Formula & Space group & Case & Theory & Average volume per atom [Å³/atom] & observed \\
\hline
LiHf2Cl6 & P-31m & at 2 GPa & PET-OMat-S (machine-learned potential) & 20.9 & - \\
Ta4ReTe10 & Cm & +1% biaxial strain in the (001) plane & r²SCAN+rVV10 & 27.2 & - \\
Br1 Rh1 Te1 & P3m1 & - & r²SCAN+rVV10 & 25.2 & - \\
As1 Ga1 O4 & C222$_1$ & - & LDA & 13.6 & As1 Ga1 O4 (P3121): volume 13.63 Å³/atom (293 K, diffraction) \\
Ag1 As3 Pt4 Sr2 & P$\bar{4}$m2 & - & PET-MAD-S 1.6 (machine-learned potential) & 20.2 & - \\
dimorphite (As$_4$S$_3$) & - & at 0.5 gigapascals & HSE06+D3 & 26.8 & As4S3 (Pnma) at ambient pressure: volume 26.28 Å³/atom (diffraction) \\
cubic perovskite KYbF3 & Pm-3m & - & SevenNet-l3i5 (machine-learned potential) & 17.2 & - \\
CsNa4Cl5 & Immm & - & r2SCAN & 26.9 & - \\
VCu3 & Fm-3m & - & SOGGA11 & 13.2 & - \\
Ga1 Mg1 Ti1 Zn1 & Pmmm & - & LDA & 15.2 & - \\
Al3 Zr2 & Fdd2 & - & LAK & 19.0 & - \\
Na1 O4 Ti2 & Imm2 & - & WC & 12.0 & Na1 O4 Ti2 (Pnma): volume 10.51 Å³/atom (diffraction) \\
Ca1 La1 Ni8 Sr2 & R3m & at 12 gigapascals & MACE-MPA-0 (machine-learned potential) & 14.8 & - \\
Te3 Ti1 & P4/mmm & +2% (110) biaxial strain & PBEsol & 28.4 & - \\
La2 S9 Sc1 Y3 & P3m1 & - & r2SCAN & 24.1 & - \\
Al1 Au1 & P2$_1$/m & uniaxially strained by +1.5% along [001] & HISS & 16.9 & - \\